Calculated properties

(01$\bar{1}$5) Ca$_2$Pd$_3$Al surface [R$\bar{3}$m] | r2SCAN | E$_{vac}$ − E$_F$ 3.2 eV
Mg$_2$HgCdTe$_4$ [I$\bar{4}$2m] | an optimally tuned hybrid (PBE-based, with a spin-orbit correction) | calculated direct–fundamental bandgap difference (optimally tuned hybrid functional) 0.00 eV
Mg2SnSiP4 [I-4], temperature: 300 | HSE06 | component of the lattice thermal conductivity tensor along c at 300 K (DFT-HSE06, BTE) 17.13 W/mK
Gd$_2$WO$_6$ [P2$_1$2$_1$2$_1$] | r²SCAN+U | modulus of elasticity in shear 61 GPa | Young's modulus E 161 GPa
Ba$_3$IrN$_3$ [P6$_3$/m] | Meep, on r²SCAN+rVV10 | extinction ratio of the wire grid at 365 nm 11.4 dB | wire-grid transmittance T at λ = 365 nm 77 %
Be2Sn2AsP3 [C2], temperature: 300, mass of: As, mass: 31.0 | Boltzmann equation in r²SCAN+rVV10, with As's mass set to 31 | wave-like tunneling fraction of the lattice thermal conductivity at 300 K from the Boltzmann transport equation in r2SCAN with the mass of one element altered 0.00 % | r2SCAN BTE 4ph share of heat-carrying phonon scattering at T = 300 K with mass substitution on one element 6.0 % | mean free path above which phonons carry half of the heat at 300 K (Boltzmann transport equation, r²SCAN, altered mass for one element) 395.9 nm | κ$_{ph}$,a (300 K, r2SCAN BTE, modified mass for one atomic species) 29.22 W/mK | b-direction κ$_{ph}$ at 300 K from the Peierls–Boltzmann equation at the r²SCAN level, with one element assigned a different atomic mass 31.16 W/mK | κ$_{ph}$ ∥ c (300 K, phonon BTE, DFT-r2SCAN, modified mass for one element) 30.23 W/mK
La$_3$SbSe$_2$ [Immm], wavelength: 633, thickness: 10 | PBEsol, from the optical spectrum | free-carrier plasma frequency ω$_p$ 4.27 eV
Ba$_3$Mo$_2$O$_7$ [I4/mmm] | r²SCAN0 | V/N 15 A^3/atom
GeH$_4$ [P2$_1$2$_1$2$_1$] | r²SCAN+D4 | V/N 13 A^3/atom
LiRhTe2 [P-3m1] | r²SCAN+rVV10 | formation energy -0.7 eV per atom
triclinic CaSi$_2$O$_5$ | r2SCAN | r2SCAN phonon thermal conductivity κ$_{ph}$ in the direction of best heat conduction at 300 K 8.80 W/mK
La$_3$BiO$_7$ [Cmcm] | AMSET without the carriers' screening of phonons (r²SCAN's bands fitted to HSE06's, with spin-orbit coupling) | polar optical phonon (POP) fraction of intrinsic electron scattering at 900 K 99 % | ratio of the maximum n-type power factor along the best axis to the worst-axis power factor at the same carrier concentration (AMSET, 900 K) 3.0 | maximum n-type power factor along the best axis at 900 K (AMSET) 2.0 μW/(cm K²) | n-type electrical conductivity from AMSET at a carrier density of 10¹⁹ cm⁻³ and T = 900 K 4 S/cm | AMSET-calculated mobility at 900 K for an electron concentration of 10¹⁹ cm⁻³ 3 cm²/Vs
W$_3$Mo [Fm$\bar{3}$m] | r2SCAN | magnetic moment per atom 0.0 Bohr magnetons per atom
La$_4$Pb$_2$O [I4/mmm] | r²SCAN, from the optical spectrum | free-carrier plasma frequency ω$_p$ 2.16 eV
ScNb$_2$C$_3$ [Pnma] | r2SCAN | V/N 11 A^3/atom
Sc$_3$PtAl$_3$Si$_2$ [P$\bar{6}$2m] | r2SCAN | modulus of elasticity in shear 80 GPa | Young's modulus E 197 GPa
Ti$_2$NbSn [Fm$\bar{3}$m] | r2SCAN (remark: the magnetic order is undecided) | magnetic moment per atom 0.0 Bohr magnetons per atom
LaSiO$_3$F [P$\bar{6}$2c] | r2SCAN | V/N 13 A^3/atom [expt.: volume 13.15 Å³/atom (diffraction)]
Ba2ZnSb2 [Ibam] | HSE06 | hole Fermi surface complexity factor (HSE06) 1.5 | HSE06 hole effective mass along the lightest direction 0.35 m₀ | maximum effective mass of holes over all directions with the HSE06 hybrid functional 0.60 m₀ | smallest HSE06 direct gap between the top two valence bands near the band edge 0.02 eV | assured N$_v$*K* for holes (HSE06) 1.5 | assured hole DOS mass m$_{dh}$ calculated with the HSE06 hybrid functional 0.62 m₀
In$_4$Sb$_2$S$_9$ [P$\bar{3}$c1] | AMSET without the carriers' screening of phonons (r²SCAN's bands fitted to HSE06's, with spin-orbit coupling) | AMSET-calculated hole mobility μ$_h$ at 900 K 2 cm²/Vs | peak thermoelectric power factor (PF) for holes calculated with AMSET at 900 K 5.8 μW/(cm K²) | Seebeck coefficient calculated with AMSET at 900 K and a hole concentration of 10¹⁹ cm⁻³ 527 μV/K | dimensionless figure of merit at 900 K, optimized over hole concentration, for an assumed phonon thermal conductivity 0.47 | AMSET hole mobility along the second-best axis at 900 K 1 cm²/Vs | Fröhlich scattering rate for holes in the pristine material at 900 K 454.2 per ps
In$_2$O$_3$ [Pnma] | r²SCAN+rVV10 with independent particles and HSE06's gap, at long wavelengths | long-wavelength birefringence in the independent-particle approximation 0.022 | static refractive index in the independent-particle approximation 2.21 [expt.: In2O3 (Ia-3): refractive index 1.95 (at 1250 nm)]
ZrVO$_4$ [P2/c] | r2SCAN | calculated Kane energy E$_P$ of the lowest direct interband transition 0.02 eV
ZrCl$_2$ [P6$_3$/mmc] | a model fitted to full electron-phonon transport (PBEsol, on bands fitted to HSE06's) | optimized power factor S²σ for electron doping (directional mean, model calibrated on full matrix elements) 21 μW/(cm K²)
CdIn$_5$O$_8$ [F$\bar{4}$3m] | r2SCAN | modulus of elasticity in shear 45 GPa | Young's modulus E 123 GPa